CaZrGe2O7 (C2) by r2SCAN -> calculated density 4.37 g/cm³, formation energy ΔEcp relative to the most competing phases 5 meV/atom, cohesive energy per atom 5.90 eV per atom
Sc₂Pd₃Ga intermetallic (P3̄m1, no. 164) by r2SCAN, harmonic -> lowest zone-center optical phonon frequency from r2SCAN (imaginary modes shown as negative) 21 cm^-1, largest vibrational wavenumber at the Brillouin-zone centre (r2SCAN, LO shift omitted) 243 cm^-1, lowest phonon frequency at cell-doubling wave vectors from r2SCAN (negative values denote imaginary modes) -12 cm^-1, max. imag. phonon freq. (r2SCAN, listed as negative, 0 if none) -12 cm^-1, maximum phonon wavenumber at the r2SCAN level 269 cm^-1
strontium tungsten nitride SrWN₃ (P2₁/c, no. 14), (110) slab by r2SCAN+rVV10 -> surface energy σ 1.07 J/m^2
strontium zirconium oxide SrZrO₃ (Cmcm, no. 63) by HSE06 (remark: without LO-TO splitting) -> highest Γ-point phonon frequency 810 cm^-1
scandium cadmium carbide Sc₂CdC (P6₃/mmc, no. 194) by r2SCAN -> modulus of elasticity in shear 41 GPa, Young's modulus (Y) 105 GPa
magnesium antimonide MgSb (P4/nmm, no. 129) by r2SCAN -> magnetic moment per atom 0.00 Bohr magnetons per atom
hexagonal Dy(OH)₃ (P6₃/m, no. 176) by r2SCANh -> ΔHf -2.14 eV per atom
Sr2Cu2In (Immm), (001) surface by PBEsol -> surface energy σ 0.66 J/m^2
RbHfSe2 (P-3m1) by r2SCAN+rVV10, from the Fermi surface -> directionally averaged Drude plasma energy 3.51 eV
CaPtGe (Pnma) by r2SCAN -> width of the photon-energy range with indefinite permittivity 0.00 eV, CIELAB chroma C*ab 19, L* colour parameter 76, red–green coordinate a* 1, b* value 19, lowest principal plasma energy 3.28 eV
CaSb2Te4 (R-3m) by derived from AMSET without the carriers' screening of phonons (r2SCAN's bands fitted to HSE06's, with spin-orbit coupling), and from the phonons' Boltzmann equation (r2SCAN+rVV10) -> figure of merit zT at 600 K and optimal hole doping, with κl scaled from its 300 K value 0.206
Bi2Ga4O9 (Pbam) by r2SCANh -> calculated min. direct gap 4.23 eV, calculated SOC-corrected band gap 4.03 eV, calculated density 7.20 g/cm³, formation energy ΔEcp relative to the most competing phases -24 meV/atom; vs experimental value: band gap = 2.75 eV (powder)